t-HfO2, sheared by +4.5% between the [100] and [001] axes; SCAN; energy difference ΔE with respect to the unstrained lattice 0.610 meV per atom; shearing stress 0.830 GPa
ordered Al0.5Ga0.5As in P-4m2, fixed AlGaP2 cell; DFT-PBE; directionally averaged hole effective mass (harmonic mean) 0.198 m₀
Hf3Si5C8 in P-4; rSCAN; calculated energy band gap 0.80 eV
TaNbC2 in P-6m2, +2.4% biaxial strain in the (10-10) plane; PET-OMAD-S (machine-learned potential); average volume per atom 11.5 Å^3/atom
BiK2CPO7 in P2_1/m, uniaxial strain ε = +1.5% along [100]; PET-MAD-S 1.6 (machine-learned potential); average volume per atom 17.2 Å^3/atom
Ni2SrGe2 in I4/mmm; DFT-PBEsol; lattice constant a 4.131 Å; unit-cell parameter c 10.18 Å; density ρ 6.694 g/cm^3; average nearest-neighbor distance 2.532 Å [measured: a = 4.181, c = 10.251 Å (powder XRD)]
VCdNaF6 in P-31c; PBE+U; largest on-site spin moment 1.890 Bohr magnetons
β-Si3N4 in P6_3/m, under uniaxial strain of +3.6% in the [11-20] direction, other dimensions fixed; GFN1-xTB (tight binding); energy difference ΔE with respect to the unstrained lattice 14.31 meV per atom; uniaxial stress (tension positive) 11.07 GPa